DFT results

When Rb2K4Kr3Te3 (I4/mmm, No. 139) is calculated with r2SCAN, the atomic volume is 38.9 Å³ per atom.
When RbPa3O8 (Amm2, No. 38) (no spin) is calculated with r2SCAN, the atomic volume is 17.9 Å³ per atom.
We ran HSEsol on TlLaSe2 (I41/amd, No. 141) and found that its atomic volume is 30.0 Å³ per atom.
When NaLiAlSb (F-43m, No. 216) is calculated with HSE06, the atomic volume is 22.0 Å³ per atom.
Experiment gives CaAuBi (F-43m) a volume of 26.80 Å³/atom (diffraction). When CaAuBi (F-43m) is calculated with r2SCAN, the atomic volume is 27.4 Å³ per atom.
When Eu6O5Br4 (P-4m2) is calculated with PBE, the atomic volume is 24.1 Å³ per atom.
Experimentally, TiTe2 (P-3m1) has a volume of 26.76 Å³/atom (diffraction). We ran r²SCAN+rVV10 on TiTe2 (P63/mmc, No. 194) (no spin) and found that its atomic volume is 27.4 Å³ per atom.
When Rb2SeCl2F4 (I4/mmm, No. 139) is calculated with r2SCAN, the atomic volume is 25.3 Å³ per atom.
When RbUF6 (Cmme) is calculated with r²SCAN+rVV10, the atomic volume is 17.3 Å³ per atom.
We ran HSE06 on TiNF (Imma, No. 74) and found that its atomic volume is 12.6 Å³ per atom.
When BaGaSn (P-6m2, No. 187) is calculated with r2SCAN, the atomic volume is 31.8 Å³ per atom.
We ran PBE on KLuSe2 (R-3m, No. 166) and found that its atomic volume is 28.5 Å³ per atom.
When GdRhPd5Bi (P4/mmm, No. 123) is calculated with r2SCAN, the atomic volume is 17.1 Å³ per atom.
We ran r2SCAN on Lu5Pd2Sb (I4/mcm, No. 140) and found that its atomic volume is 23.7 Å³ per atom.
We ran r2SCAN on Li2AlGe (F-43m) and found that its atomic volume is 16.1 Å³ per atom.
In the lab, ClF3 (P21/c) shows a volume of 16.09 Å³/atom (diffraction). When ClF3 (Pnma) is calculated with r²SCAN+rVV10, the atomic volume is 13.8 Å³ per atom.
We ran r2SCAN on Li3Be2B (R-3m, No. 166) (no spin) and found that its atomic volume is 14.7 Å³ per atom.
When Na6MnTe4 (P63mc) is measured, the volume is 31.36 Å³/atom (diffraction). When Na6MnTe4 (P63mc, No. 186) is calculated with r2SCAN, the atomic volume is 30.6 Å³ per atom.
In the lab, KAl(SO4)2 (P321) shows a volume of 12.72 Å³/atom (diffraction). We ran r²SCAN+rVV10 on KAl(SO4)2 (P-3, No. 147) and found that its atomic volume is 12.4 Å³ per atom.
Experiment gives RbAlF4 (P4/mbm) a volume of 13.74 Å³/atom (diffraction). When RbAlF4 (I4/mcm, No. 140) is calculated with r2SCAN, the atomic volume is 13.7 Å³ per atom.
We ran r2SCAN on RbZn4GaAs4 (I-4m2, No. 119) and found that its atomic volume is 22.7 Å³ per atom.
We ran PBE on LiAlSi2N4 (Pmn21, No. 31) and found that its atomic volume is 9.9 Å³ per atom.
When CsTl4Br5 (P4/mmm) is calculated with r²SCAN+rVV10, the atomic volume is 32.2 Å³ per atom.
When Li2CaSc2O5 (Cm, No. 8) is calculated with HSE06, the atomic volume is 11.4 Å³ per atom.